Simulation summary

Task: estimate the HSE06 result for rhombohedral GeTe.
Answer: calculated band gap 0.7 eV
In the lab, it shows an optical gap of 0.8 eV (crystalline, approximate absorption edge, probably Burstein-shifted above the true gap).

Q: What does HSE06 give for tetragonal scheelite VBiO₄?
A: The calculated band gap is 3.3 eV.

Q: What does HSE06+D3 give for Cs2(NO2)Cl (Amm2)?
A: The calculated band gap is 4.3 eV.

Task: estimate the HSE06 result for monoclinic ordered Zr₀.₅Ti₀.₅Se₂ (P2/c).
Answer: calculated band gap 0.4 eV

Q: What does DD-r2SCANH with spin-orbit coupling give for SrCa(TeO3)2 (P21/c)?
A: The calculated band gap is 5.9 eV.

Q: What does r²SCAN give for SbAsSe3 (R3m)?
A: The calculated band gap is 0.6 eV.

Task: estimate the HSE06 result for monoclinic Na₂N₂O₅ (C2).
Answer: calculated band gap 4.7 eV

Q: What does r2SCAN+rVV10 give for tetragonal SnTlF₃ (P4/nmm)?
A: The calculated band gap is 3.4 eV.

Task: estimate the r2SCAN+rVV10 result for trigonal URh₂O₆ (P3̄1m).
Answer: calculated band gap 0.8 eV

Q: What does r²SCAN give for triclinic Ti₇Cd₅PbO₂₀ (P1)?
A: The calculated band gap is 2.1 eV.

Task: estimate the DD-r2SCANH with spin-orbit coupling result for triclinic Sb₃AsO₂S₄ (P1).
Answer: calculated band gap 1.5 eV

Q: What does optB86b-vdW give for BiSCl (Pnma)?
A: The calculated band gap is 1.5 eV.
Experimentally, it has a band gap of 1.89 eV (SbSI type).

Q: What does HSE06 give for rhombohedral VNaO₃ (R3c)?
A: The calculated band gap is 3.5 eV.
As measured, VNaO3 (C2/c) has a band gap of 3.1 eV (powder, 295 K, diffuse reflectance).

Q: What does HSE06 give for tetragonal CuCs₂Cl₇ (I4/mmm)?
A: The calculated band gap is 1.8 eV.

Q: What does HSE06 give for monoclinic CdSb₂S₄ (C2/m)?
A: The calculated band gap is 1.9 eV.

Q: What does r²SCAN give for tetragonal ReTi₂Ge₂ (P4/mbm) (spin-restricted)?
A: The calculated band gap is 0.0 eV.

Task: estimate the HSE06 result for orthorhombic InK₂RbP₂ (Ibam).
Answer: calculated band gap 1.4 eV

Task: estimate the r2SCAN+rVV10 result for hexagonal ZnPtCa₂Ge₂ (P6̄m2).
Answer: calculated band gap 0.0 eV

Task: estimate the HSE06 result for monoclinic HgLiSbS₃ (Cc).
Answer: calculated band gap 2.2 eV

Task: estimate the r²SCAN result for tetragonal Gd₂NF₃ (P4̄m2).
Answer: calculated band gap 2.7 eV

Task: estimate the HSE06 result for orthorhombic InZn₂Si₂As₅ (C222₁).
Answer: calculated band gap 1.7 eV

Task: estimate the r2SCAN+rVV10 result for rhombohedral Li₅B₂ (R3̄m).
Answer: calculated band gap 0.0 eV

Task: estimate the HSE06 result for trigonal InRbP₂S₆ (P312).
Answer: calculated band gap 2.9 eV

Q: What does r2SCAN+rVV10 give for rhombohedral BiThAcSb (R3m)?
A: The calculated band gap is 0.0 eV.